compound  symmetry  case  method  remark  result  lab value
CuO (copper monoxide)  P42/mmc  -  PW91  -  near-Fermi-level density of states (DOS, window half-width ≈ 0.2 eV) 0.555 states/eV per atom; average Fermi velocity 2.976 10⁵ m/s  -
Ga3Te2S  P-3m1  -  SevenNet-l3i5 (machine-learned potential)  -  elastic stiffness c44 19.87 GPa; Poisson's ratio νH in the Hill approximation 0.347; longitudinal acoustic velocity (polycrystalline average) 3.380 km/s; transverse wave speed cT in a polycrystalline solid 1.637 km/s; Debye temperature from elastic constants 190.2 K  -
AgCu7O4  R-3m  -4.5% uniaxial strain along [1-100], other dimensions held  PBE  doubtful  strain-induced change in total energy 13.25 meV/atom  -
BiGe2SbS5  -  freestanding sheet, biaxially strained in plane by +0.75%  r2SCAN  doubtful  EA 4.97 eV  -
NaHF2 (sodium acid fluoride)  R-3m  -1.2% uniaxial deformation along [0001]  PBEsol  -  strain-induced change in total energy 0.381 meV/atom; uniaxial tensile stress (negative in compression) -0.798 GPa  -
TiZr2HfO8  P2/m  -  rSCAN  doubtful: it includes the strain energy of another functional's geometry  formation energy per atom -3.60 eV per atom  -
Ge7Si3  R3m  ε_biax = -1.5% in the (0001) plane  PET-MAD-S 1.6 (machine-learned potential)  -  volume per atom 21.5 Å^3/atom  -
Ba2ZrTiO6  Pmm2  -  PBE0  -  calculated VBM–CBM gap 4.41 eV  Ba2ZrTiO6 (alloy, Pm-3m): band gap = 3.3 eV (diffuse reflectance)
ZrSSe  -  freestanding sheet  PET-OMAD-S (machine-learned potential)  -  lowest zone-center optical phonon frequency (negative if imaginary) 114.4 cm-1  -
W2SSe3  P3m1  -  GFN1-xTB (tight binding)  -  volume per atom 18.3 Å^3/atom  -
ScTaO4 (scandium orthotantalate)  P-4m2  under 6 GPa pressure  PBEsol  -  calculated minimum vertical band gap 2.998 eV  -
Hf2ZrSe3Te3  Cm  -1% uniaxial strain along [010]  PBE+D3(BJ)  -  a-axis length 19.82 Å; b lattice parameter 3.759 Å; c 6.421 Å; D_calc 7.415 g/cc; mean nearest-neighbour (NN) spacing 2.729 Å; minimum distance from Hf to its nearest neighbors 2.648 Å  -